Calculated properties

SnHfO3 [R3m] was studied in LAK, where its mean atomic volume equals 14.6 Å³/atom.

AlRuY [P-6m2] was studied in vdW-DF2, where its mean atomic volume equals 21.3 Å³/atom.

Zn2IrCd [I-4m2] was studied in r2SCAN+SOC, where its mean atomic volume equals 15.1 Å³/atom.

Rh2Nb [Cmmm] was studied in PET-OMat-S (machine-learned potential), where its mean atomic volume equals 15.3 Å³/atom.

SrHN [Cmcm] was studied in r²SCAN, where its mean atomic volume equals 15.0 Å³/atom.

3R-TaSe2 [R3m] was studied in HSE06+D3(BJ), where its mean atomic volume equals 20.4 Å³/atom. When TaSe2 (P63/mmc) is measured, the volume is 21.75 Å³/atom (diffraction).

Zn2AuY2Tb [P-3m1] was studied in MACE-MPA-0 (machine-learned potential), where its mean atomic volume equals 23.2 Å³/atom.

ilmenite-type NiMnO3 (biaxially strained by -3% in the (0001) plane) was studied in GGA-PBEsol, where its mean atomic volume equals 8.7 Å³/atom.